| Compound | Space group | System | Functional | Result | expt. |
|---|---|---|---|---|---|
| YInGaN<sub>3</sub> | Imm2 | - | PBEsol | average electron effective mass 0.10 m0 | - |
| AlB<sub>4</sub>N<sub>3</sub>As<sub>2</sub> | Cm | - | r²SCAN+D3(BJ) | volumetric mass density 3.265 g/cc; mean NN distance 1.589 Å; unit cell dimension a 7.973 Å; length of lattice vector b 7.000 Å; c 5.021 Å; conventional unit cell angle β 108.0 ° | - |
| CrW<sub>3</sub>C<sub>2</sub>N<sub>2</sub> | Fmm2 | (001)-plane biaxial strain: -2.4% | PBEsol | distance from N to its farthest first-shell neighbor 2.190 Å; strain along the (001) plane normal 1.461 % | - |
| InGa4YN6 | P3m1 | -0.5% biaxial strain in the (0001) plane | PBEsol | average electron effective mass 0.15 m0 | - |
| GaS | - | freestanding sheet, uniaxial strain of -1.6% parallel to the shortest primitive vector | PBEsol | conduction band minimum below the vacuum level 3.64 eV | - |
| RbBr | Fm-3m | fixed KBr cell | GW (G0W0@PBE) | calculated bandgap 6.93 eV | unstrained RbBr (rocksalt, Fm-3m): band gap 7.4 eV |
| InNi3 | Pmmm | - | LDA | V/N 12.2 Å^3/atom | - |
| wurtzite CdSe | P63mc | -1.5% uniaxial strain along [11-20] | PBE | V/N 29.9 Å^3/atom | unstrained CdSe (P63mc): volume 28.05 Å³/atom (diffraction) |